Q: What does rev-vdW-DF2 give for At2HLa (R3m, #160) (using the LaFAt2 cell parameters)?
A: The G_VRH is 11.39 GPa, the E_VRH is 27.92 GPa, the elastic tensor component C11 is 56.80 GPa, the elastic tensor component C12 is 12.30 GPa and the elastic tensor component C13 is 4.09 GPa.

Q: What does GFN1-xTB (tight binding) give for Se4TiW (Cmmm, #65)?
A: The computed VBM–CBM gap is 0.0 eV.

Task: estimate the MS-PBEl result for CuMn2InTe4 (I-42m) (remark: doubtful: it includes the strain energy of another functional's geometry).
Answer: formation enthalpy -0.3 eV per atom

Task: estimate the PBEsol+SOC result for CaNiO2 (P4/mmm, #123) (under 8 GPa pressure).
Answer: density of electronic states g(E) within roughly 0.2 eV on either side of the Fermi level 0.589 states/eV per atom and max. abs. orbital moment on a single atom 0.047 μ_B

Q: What does PET-MAD-S 1.6 (machine-learned potential) give for NiRu3W2 (Cm, #8) ((100) biaxial strain, ε = -2.4%)?
A: The energy difference ΔE with respect to the unstrained lattice is 15.24 meV/atom and the mean biaxial stress (tension positive) is -5.249 GPa.

Task: estimate the HSE06+D3(BJ) result for C7H5IO2 (P21) (at 4.5 GPa).
Answer: atomic volume 10 Å3/atom
Experimentally, C7H5IO2 (P21) at ambient pressure has a volume of 11.98 Å³/atom (153 K, diffraction).

Task: estimate the rev-vdW-DF2 result for In2STe2 (C2/m, #12).
Answer: formation enthalpy -0.3 eV per atom

Task: estimate the r2SCAN+rVV10 result for C10H10O2S2 (C2/c, #15) (+1.5% biaxial strain in (010), no Poisson relaxation).
Answer: energy difference ΔE with respect to the unstrained lattice 0.567 meV/atom and mean biaxial stress (tension positive) 0.531 GPa

Q: What does r²SCAN give for Al3CuNiPt (Pmm2, #25) (under 5 GPa pressure)?
A: The computed VBM–CBM gap is 0.0 eV.

Task: estimate the PET-MAD-S 1.6+D3(BJ) (machine-learned potential) result for CsCu2I4Tl (I222, #23).
Answer: lowest zone-center optical phonon frequency (negative if imaginary) 19.43 cm-1

Task: estimate the r2SCAN+rVV10 result for AlSe2 (P63/mmc).
Answer: computed VBM–CBM gap 0.0 eV

Q: What does DFT-LDA give for AuCu3-type Al3Pu (remark: not the ground state)?
A: The density of electronic states g(E) within roughly 0.2 eV on either side of the Fermi level is 1.967 states/eV per atom, the ⟨v_F⟩ is 1.446 10⁵ m/s, the DOS spin polarization near E_F is 70.67 %, the G_VRH is 66.78 GPa, the E_VRH is 160.3 GPa and the elastic tensor component C11 is 164.3 GPa.

Q: What does OFR2 give for PdSeSnTe3 (P3m1, #156)?
A: The computed VBM–CBM gap is 0.0 eV.

Q: What does MACE-MPA-0 (machine-learned potential) give for Ca4Zr3O10 (I4/mmm) (remark: without LO-TO splitting)?
A: The top zone-centre optical mode is 793 cm-1.

Q: What does GGA-PBEsol give for Br2Cl2CrRb2 (I4/mmm, #139) (ferromagnetic (101) planes stacked antiferromagnetically)?
A: The ρ_calc is 3.684 g/cc and the average nearest-neighbor distance is 2.763 Å.

Task: estimate the HISS result for Sn3Y (Cmcm, #63) (under 2 GPa pressure).
Answer: computed VBM–CBM gap 0.0 eV

Task: estimate the r²SCAN result for Au3Ti2 (Cmcm, #63).
Answer: net magnetization 0.4 μ_B/atom

Q: What does r²SCAN give for PdPt2Si4 (R-3m, #166)?
A: The atomic volume is 16 Å3/atom.

Task: estimate the GGA-PBEsol result for NiRu2Sn (P4/mmm, #123) (remark: without LO-TO splitting).
Answer: top zone-centre optical mode 275 cm-1

Task: estimate the GGA-PBEsol result for As4B3Ga3Sb2 (P3m1, #156) (-3.6% biaxial strain in (0001), no Poisson relaxation).
Answer: energy difference ΔE with respect to the unstrained lattice 30.50 meV/atom and mean biaxial stress (tension positive) -7.202 GPa

Task: estimate the r²SCAN result for TaAu (Cmme).
Answer: polycrystalline transverse sound velocity 1.337 km s⁻¹ and Θ_D (elastic) 173.6 K

Q: What does HSE12 give for CoLi7 (Fm-3m, #225) (remark: not the ground state; doubtful)?
A: The bulk modulus is 18 GPa.

Q: What does r2SCAN+D3(BJ) give for NbO3 (P2_1/m, #11)?
A: The formation enthalpy is -2.2 eV per atom.

Q: What does DD-PBE0 give for C8H32B6CrO2 (P2_1/c, #14) (under 3 GPa pressure) (remark: not the ground state; doubtful: the run may have ended in a false, metastable or unconverged electronic or spin state)?
A: The net magnetization is 0.0 μ_B/atom.